Formula, Space group, Case, Theory, Cell volume per atom [Å³ per atom], lab value
trigonal HgScIO6, P-31c, -, r2SCAN+D4, 13.1, -
tetragonal zinc carbodiimide, I-4m2, -, hybrid DFT (HSE06), 13.3, "ZnCN2 (I-42d): volume 13.16 Å³/atom (293 K, diffraction)"
rhombohedral Ag4Ru4O13, R-3m, -, DFT (r2SCAN), 12.3, -
BaAc9ON8H, P4/m, -, DFT (r2SCAN), 21.0, -
hexagonal tantalum oxide triiodide, P6_3/mcm, -, r2SCAN+rVV10, 37.5, -
YAlN2, Fdd2, -, DFT (r2SCAN), 12.7, -
natrotantite (Na2Ta4O11), -, treated as non-magnetic, r2SCAN+U, 12.0, Na2Ta4O11 (R-3c): volume 11.99 Å³/atom (diffraction)
wadeite-type potassium tetrasilicate, -, -, HSEsol, 11.8, volume 12.00 Å³/atom (diffraction)
orthorhombic Ag2HgSI2, Cmc2_1, -, r2SCAN+rVV10, 30.6, volume 30.60 Å³/atom (diffraction)
rhombohedral RbSbTeSe, R3m, -, r2SCAN+rVV10, 33.5, -
tetragonal Mg26Cd9SnTe36, P-4m2, -, HSEsol, 33.5, -
In2TeS, R3m, -, DFT (r2SCAN), 32.3, -
rhombohedral Th(CN2)2, R-3, -, DFT (r2SCAN), 20.6, -
Ru3Ge4As3, Im-3m, -, r2SCAN+rVV10, 16.1, -
orthorhombic PbLa31O32Se8S16, Pmm2, -, DFT (r2SCAN), 20.5, -
tetragonal ReIrAl3, I4_1/amd, -, DFT (r2SCAN), 13.9, -
orthorhombic Ni12Pd4B, Cmcm, -, DFT (r2SCAN), 11.4, -
triclinic La8Mg4Ga2Ge2O23, P1, -, r2SCAN+U, 12.2, -
monoclinic LaY3Hf2Ta2N10, Pm, -, DFT (r2SCAN), 13.2, -
rhombohedral Ta2C3, R-3m, -, DFT (r2SCAN), 11.2, -
monoclinic Ca11ThC24, C2/m, -, r2SCANh, 16.1, -
rhombohedral BaBeO2, R-3c, -, DFT (r2SCAN), 15.3, -
hexagonal Ac3VO7, P6_3, -, DFT (r2SCAN), 16.5, -
Sc2AlN, P63/mmc, -, DFT (r2SCAN), 16.1, -
rhombohedral Ti3Au2N2, R-3m, -, DFT (r2SCAN), 12.9, -
rhombohedral HfZr2Au2N2, R-3m, -, DFT (r2SCAN), 15.4, -
triclinic CaCu15ZnGa15Te32, P1, -, DFT (r2SCAN), 27.8, -
monoclinic Cu3PSe2S2, C2, -, DFT (r2SCAN), 18.7, -
monoclinic MnH4P2O6, C2/c, -, r2SCAN+U+rVV10, 10.4, -
CaPbMg7Si7F48, R3, -, DFT (r2SCAN), 11.8, -
Rb4La4Ta7ReO28, Cm, -, r2SCANh, 15.2, -
rhombohedral SrBi2Se4, R-3m, -, r2SCAN+rVV10, 29.6, -